Computed values

DFT (r2SCAN) predicts that a (110)-oriented surface of Co2 Mn1 Ti1 in Fm-3m, No. 225 (film 4.0 angstroms in thickness) (remark: doubtful) has a mean density of states in a window of roughly ±0.2 eV centred on E_F of 0.798 states/eV per atom, a spin polarisation in the vicinity of the Fermi level of -37.07 % and a largest local magnetic moment (spin contribution) of 3.319 μB.
In the lab, YAlO3 (perovskite, Pnma) shows a formation enthalpy of -1813.4 kJ/mol (298 K). RPBE predicts that YAlO3 in R-3c has an E_form of -3.09 eV/atom.
DFT-PBEsol gives a sheet of Hf2 S8 Sn1 Ti1 a unit-cell parameter a of 3.556 Å, a length of lattice vector b of 12.40 Å, an avg. NN distance r_NN of 2.482 Å, a thickness excluding van der Waals radii of 3.107 Å and an average distance from Hf to its 6 nearest neighbors of 2.530 Å.
When TiN (Fm-3m) is measured, the work function is 4.7 eV. DFT (r2SCAN) gives a (001)-oriented surface of titanium mononitride (film 8.5 angstroms in thickness) an electron work function of 2.64 eV.
optB88-vdW gives a sheet of Pt1 Se3 Te1 Ti1 in Pm, No. 6 (2-layer) (remark: doubtful) an electron work function of 5.06 eV.
DFT (LDA) gives a sheet of PbBr2 in Cmce (3 layers) an EA of 4.68 eV.
DFT-PBE gives substitutional C on the N site (C_{N}) (next to 2 Ge) in Ge2 Li1 N6 Na1 Si2 in Cm, No. 8 (5.56% C-doped) a net spin magnetisation per cell of 1 μB and a largest local magnetic moment (spin contribution) of 0.411 μB.
LAK gives a (010)-oriented surface of Ag1 P1 S3 in C2/m, No. 12 (film 6.7 angstroms in thickness) (remark: doubtful: it includes the strain energy of another functional's geometry) a γ_surf of 0.15 J/m².
DFT-PBE predicts that Ge1 Sb4 Sn3 in P-3m1, No. 164 has an atomic volume of 28.7 Å³/atom.
DFT (r2SCAN) predicts that a (11-20)-oriented surface of Al1 As5 Ga2 In2 in R3m, No. 160 (film 8.4 angstroms in thickness) has a valence band maximum below the vacuum level of 5.29 eV.
DFT-PBEsol gives a (11-20)-oriented surface of Cd2 S1 Se1 in R-3m, No. 166 (film 3.9 angstroms in thickness) an EA of 4.34 eV.
DFT-PBE predicts that a neutral S vacancy (site 4 of 4) in WMoS2Se2 in P3m1 (36-atom cell) has a calculated ε(lowest unoccupied) − ε(highest occupied) of 0.126 eV.
DFT-PBEsol predicts that Cd1 Pb3 Se2 Te2 in R-3m, No. 166 has a unit-cell parameter a of 4.368 Å and a unit-cell edge length c of 42.45 Å.
HSE06@PBE predicts that a (100)-oriented surface of lithium calcium germanate in I-42m, No. 121 (film 12.8 angstroms in thickness) has an EA of 3.06 eV.
Experimentally, LiCl (Fm-3m) has an electronic permittivity of 2.78 and a refractive index of 1.662 (at 589.3 nm, immersion method). BLYP gives rock-salt lithium chloride an orientationally averaged electronic relative permittivity ε_r,∞ of 2.961, a n_avg (long-wavelength limit, mean over directions) of 1.721 and a birefringence (n_e − n_o) of 0.000.
DFT-PBE predicts that a (100)-oriented surface of lanthanum copper oxyselenide in P4/nmm, No. 129 (film 4.0 angstroms in thickness) has an EA of 2.76 eV.
PBE0 gives a neutral P-on-In antisite (site 2 of 3) in In3Ga2AlP6 in P3m1 (36-atom cell) (remark: doubtful) a calculated widest gap in the density of states around E_F of 1.075 eV and a calculated ε(lowest unoccupied) − ε(highest occupied) of 1.075 eV.
HSE06@PBE gives Al2 Li1 Na1 S4 in P3m1, No. 156 a calculated E_g^dir of 1.393 eV.
DFT-PBEsol gives a (11-20)-oriented surface of Br1 Cl4 Na5 in R-3m, No. 166 (film 8.0 angstroms in thickness) an EA of 2.05 eV.
DFT-PBEsol predicts that a (010)-oriented surface of Al6 Ta1 Ti1 in C2/m, No. 12 (film 5.7 angstroms in thickness) has a γ_surf of 2.09 J/m².
hybrid DFT (HSE06) gives the (100) surface of In3P2Sb in I-4m2 (8.6 Å film) a calculated E_gap of 1.39 eV.
PET-OMat-S (machine-learned potential) gives As1 Mg2 P3 Si2 in C2, No. 5 an atomic volume of 21.9 Å³/atom.
DFT-PBE gives Co2 Ni1 Si6 in I4/mmm, No. 139 an atomic volume of 12.9 Å³/atom.
DFT-PBE predicts that LaYCl6 in P-6 (remark: doubtful) has a CBM effective mass of 2.78 m0.
PET-MAD-S 1.6 (machine-learned potential) predicts that As1 Ga2 In2 N3 in Pm, No. 6 has an E_form of -0.14 eV/atom.
In the lab, bulk MgCd3 (DO_19, P63/mmc) shows a band gap of 0 eV (a metal, no gap). DFT (LDA) gives the (0001) surface of D019 MgCd3 in P63/mmc (10.0 Å film) a calculated E_gap of 0.00 eV.
DFT-PBEsol predicts that substitutional S on the N site (S_{N}) in indium(III) nitride (6.25% S-doped) has a unit-cell parameter a of 3.574 Å, a unit-cell edge length c of 5.798 Å, an avg. dopant–NN distance (4 neighbors) of 2.510 Å and a volume change per atom of 3.583 %.
DFT-PBE gives the (11-20) surface of AgCuI2 in P3m1 (6.5 Å film) a valence band maximum below the vacuum level of 5.33 eV.
Experimentally, bulk PbWO4 (scheelite, I41/a) has a band gap of 3.9 eV. HSE06@PBE gives the (001) surface of scheelite-type PbWO4 in I41/a (11.9 Å film) a calculated E_gap of 4.27 eV.
DFT-PBEsol gives a (010)-oriented surface of Al1 Si2 Sn1 Y2 in C2/m, No. 12 (film 4.2 angstroms in thickness) a γ_surf of 1.10 J/m².
DFT-PBE gives a (11-20)-oriented surface of Cd5 S3 Se2 in R3m, No. 160 (film 8.5 angstroms in thickness) a γ_surf of 0.29 J/m².
rev-vdW-DF2 gives a neutral S vacancy (V_{S}) (next to 3 W) in Mo1 S4 W1 in P-6m2, No. 187 ((0001)-oriented, in-plane biaxial strain of -1%, supercell size 24 atoms) an average outward displacement of the defect's nearest neighbors of -0.046 Å and a maximum change in position of a host atom of 0.055 Å.